InAl₂AsSb₂ [P3m1, #156] was studied in DFT-PBEsol, where its volume equals 28.7 Å³/atom. Within DFT-r2SCAN, Rb3RhH6 [Fm-3m] (-2.4% uniaxial strain along [110]) is found to have a volume of 16.3 Å³/atom. ordered Sn₀.₁Si₀.₃Ge₀.₆ [Cm, #8] was studied in DFT-r2SCAN, where its volume equals 23.0 Å³/atom. NiAs-type PtBi was studied in DFT (LDA), where its volume equals 22.3 Å³/atom. In experiments on it, the volume is 22.13 Å³/atom (diffraction). Within DFT-HSE06, Nb₃CoIr₂Al₆ [Cmmm, #65] is found to have a volume of 14.6 Å³/atom. AuSnAs [C2, #5] was studied in r²SCAN+D3(BJ)-ATM, where its volume equals 24.6 Å³/atom. InGa₂AlAs₄ [Pmm2, #25] (-1.6% biaxial strain in the (001) plane) was studied in PET-OMAD-S (machine-learned potential), where its volume equals 23.7 Å³/atom. Within DFT-r2SCAN, AuZnIn [F4̄3m, #216] is found to have a volume of 20.8 Å³/atom. Within r²SCAN+SOC, FrCu₃S₂ [P3̄m1, #164] is found to have a volume of 28.3 Å³/atom. Within HSE12, Y4As3N [Pm-3m] is found to have a volume of 22.3 Å³/atom. Within DFT-r2SCAN, Mg6Se2TeS3 [P1] is found to have a volume of 25.5 Å³/atom. Ba₂SrTi₃O₉ [P3m1, #156] was studied in rigid-ion Morse (force field) (remark: doubtful), where its volume equals 12.6 Å³/atom.